Simulation summary

cadmium ferrite (CdFe2O4) by r²SCANh => average volume per atom 11.7 Å³ per atom
alpha-ThC2 (C2/c) by optB86b-vdW => a-axis length 6.705 angstrom, unit-cell edge length b 4.241 angstrom, c-axis length 6.692 angstrom, interaxial angle β 103.86 deg [measured: a = 6.691, b = 4.231, c = 6.744 Å (monoclinic C2/c, powder, on the paper's own axes)]
orthorhombic GdFeO3 (Pnma) by r²SCAN+rVV10 => K0 196 GPa [measured: bulk modulus = 182 GPa (GdFeO3-type perovskite, isothermal, from high-pressure compression)]
tetragonal FeGe2 (I4/mcm) by PET-OMat (a learned potential that was trained on PBE), at its own relaxed structure and not DFT's => E_form -0.06 eV/atom
Sr-åkermanite (Sr2MgSi2O7) by B3LYP => a-axis length 8.067 angstrom, c-axis length 5.222 angstrom [measured: a = 8.011, c = 5.164 Å (293 K, diffraction)]
CsCl-type TmCd (Pm-3m) by r²SCAN+rVV10 => second-order elastic constant C33 92.1 GPa, second-order elastic constant C44 54.0 GPa, second-order elastic constant C66 54.0 GPa
C15 ZrCo2 (Fd-3m) by optB86b-vdW => a-axis length 6.845 angstrom [measured: a = 6.95 Å (C15)]
tetragonal TbPO4 (I41/amd), r²SCAN-relaxed geometry by RPA (remark: Reuss's bound; only a stand-in for this quantity) => K0 154 GPa